Calculated properties

Task: estimate the optB88-vdW result for TiTa2W3 [P2/m].
Answer: volume 16.8 Å³/atom

Q: What does DFT-PBEsol give for CuNaO [I4/mmm]?
A: The theoretical smallest direct gap is 1.433 eV.

Q: What does MACE-MPA-0 (machine-learned potential) give for ordered Mg$_{2}$Ge$_{0.5}$Si$_{0.5}$O$_{4}$ [I$\bar{4}$] (remark: without LO-TO splitting)?
A: The highest zone-center phonon frequency is 846 cm-1.

Q: What does PET-MAD-S 1.6 (machine-learned potential) give for HgPbTe$_{2}$ [P4/mmm]?
A: The formation energy is -0.25 eV/atom.

As measured, NbAs (I41md) has a highest zone-centre phonon of 268 cm⁻¹ (at room temperature, by Raman spectroscopy, on a single crystal).
Q: What does PET-OMat-S (machine-learned potential) give for NbAs [I41md] (on the lattice of NbP) (remark: without LO-TO splitting)?
A: The highest zone-center phonon frequency is 327 cm-1.

Experimentally, MnPtSb (F-43m) has a saturation moment per atom of 1.38 μB (C1b).
Task: estimate the DFT-PBE result for C1b MnPtSb.
Answer: net magnetic moment 1.35 μB/atom

Q: What does DFT (LDA) give for AgAl$_{12}$CuPt$_{2}$ [P3m1] (at 20 GPa)?
A: The density of states within about 0.4 eV of the Fermi level is 0.322 states/eV per atom.

Task: estimate the MACE-MPA-0 (machine-learned potential) result for ordered In$_{0.5}$Ga$_{0.25}$Al$_{0.25}$Sb [P$\bar{4}$m2] ((001) biaxial strain, ε = +2.4%).
Answer: volume 33.4 Å³/atom

Task: estimate the DFT-PBE result for Li4SnS3O [Cmc21].
Answer: formation energy -1.22 eV/atom

Task: estimate the DFT-PBEsol result for CoFe$_{2}$Ir$_{3}$Pt$_{2}$ [Pmm2].
Answer: density of states within about 0.2 eV of the Fermi level 1.087 states/eV per atom, spin polarisation near the Fermi level 6.63 % and largest spin moment on one atom 2.859 μB

Task: estimate the rSCAN result for Re$_{2}$Ta [I4/mmm].
Answer: density of states within about 0.2 eV of the Fermi level 0.610 states/eV per atom and mean Fermi velocity 6.696 10⁵ m/s

Task: estimate the DFT-PBEsol result for InGa4P4Sb [R3m] (+1% uniaxial strain along [0001]).
Answer: energy relative to the unstrained cell 0.858 meV/atom and uniaxial stress, positive in tension 1.292 GPa

Task: estimate the DFT-PBE result for AlAsIn$_{2}$P$_{2}$ [Imm2] (-3% uniaxial strain parallel to [010]).
Answer: hole mass (harmonic mean over directions) 0.193 m_e, energy relative to the unstrained cell 6.890 meV/atom and uniaxial stress, positive in tension -2.914 GPa

Task: estimate the DFT-PBE result for AlGa$_{5}$Sb$_{6}$ [P3m1] (at 3 GPa) (remark: doubtful: the gap is so narrow that the bands may be inverted).
Answer: hole mass (harmonic mean over directions) 0.045 m_e

Q: What does DFT (LDA) give for ordered SrTi$_{0.5}$Hf$_{0.5}$O$_{3}$ [P4/mmm]?
A: The volume is 12.5 Å³/atom.

When unstrained MoP (P-6m2) is measured, the volume is 14.35 Å³/atom (diffraction).
Q: What does DFT-r2SCAN give for molybdenum monophosphide [P$\bar{6}$m2] ((10$\bar{1}$0) biaxial strain, ε = +2%)?
A: The volume is 14.8 Å³/atom.

Task: estimate the DFT-PBEsol result for ClIInNa [P4/mmm].
Answer: density 3.778 g/cm³, mean distance to the nearest neighbour 3.089 Å, lattice constant a 4.621 Å, lattice constant c 6.178 Å and mean distance from the In site to its 6 nearest neighbours 3.208 Å

Q: What does DFT-r2SCAN give for CuH$_{3}$K [Pm$\bar{3}$m] (remark: without LO-TO splitting)?
A: The highest zone-center phonon frequency is 1042 cm-1.

Task: estimate the PET-OMat-S (machine-learned potential) result for Ge$_{2}$Ni$_{3}$PtSi$_{2}$ [Pm] ((001) biaxial strain, ε = -1%).
Answer: volume 13.6 Å³/atom

Task: estimate the WC result for Cu$_{3}$Ni [I4/mmm] (-2% uniaxial strain parallel to [100]).
Answer: mean Fermi velocity 5.455 10⁵ m/s

Task: estimate the revTPSS result for ordered Hg$_{0.6}$Zn$_{0.4}$S$_{0.6}$Se$_{0.4}$ [R3m] (remark: doubtful: the gap is so narrow that the bands may be inverted).
Answer: hole mass (harmonic mean over directions) 0.078 m_e

Q: What does PBE+D3(BJ) give for ordered AlAs$_{0.5}$Sb$_{0.5}$ [Pmn2$_{1}$] (-3% uniaxial strain parallel to [010])?
A: The hole mass (harmonic mean over directions) is 0.318 m_e.

Task: estimate the DFT-r2SCAN result for CoNi3SiGe3 [Pm].
Answer: volume 12.8 Å³/atom

Task: estimate the DFT-r2SCAN result for AlN$_{3}$NbZr [I4mm] (remark: doubtful: it includes the strain energy of another functional's geometry).
Answer: formation energy -1.39 eV/atom

Q: What does DFT-PBEsol give for Co$_{5}$NbTa$_{2}$Ti$_{2}$ [P4/mmm]?
A: The density is 10.66 g/cm³, the mean distance to the nearest neighbour is 2.557 Å, the lattice constant a is 2.808 Å, the lattice constant c is 16.70 Å and the mean distance from the Co site to its first shell of neighbours is 2.726 Å.

Q: What does rev-vdW-DF2 give for ordered GeS$_{0.25}$Se$_{0.5}$Te$_{0.25}$ [Pm] (-1% uniaxial strain parallel to [010])?
A: The lattice constant a is 4.492 Å, the lattice constant b is 3.884 Å, the lattice constant c is 11.10 Å, the density is 5.214 g/cm³, the mean distance to the nearest neighbour is 2.557 Å and the shortest distance from Se to its first shell of neighbours is 2.578 Å.

Q: What does PW91 give for AlLa$_{2}$O$_{6}$Ru [Fm$\bar{3}$m]?
A: The net magnetic moment is 0.09 μB/atom.

Q: What does DFT-r2SCAN give for ordered SnS$_{0.5}$Te$_{0.5}$ [P4/mmm]?
A: The lowest optical phonon at the zone centre (negative if imaginary) is -132.9 cm⁻¹.

Task: estimate the RPBE+U result for ordered Hf$_{0.25}$Zr$_{0.25}$Ti$_{0.5}$O$_{2}$ [I$\bar{4}$m2].
Answer: volume 12.9 Å³/atom

Task: estimate the DFT-PBE result for cubic lead(II) zirconate [Pm$\bar{3}$m] (relaxed from Pmmm) (remark: doubtful: it includes the strain energy of another functional's geometry).
Answer: energy relative to the P4mm structure 37.32 meV/atom

Q: What does HSE06@PBE give for BGaP$_{2}$ [P3m1] ((0001) biaxial strain, ε = -0.8%)?
A: The theoretical band gap is 0.92 eV.

Task: estimate the DFT-r2SCAN result for W2Mn2CS [Pmn21, #31] (remark: doubtful).
Answer: density of states within about 0.4 eV of the Fermi level 0.839 states/eV per atom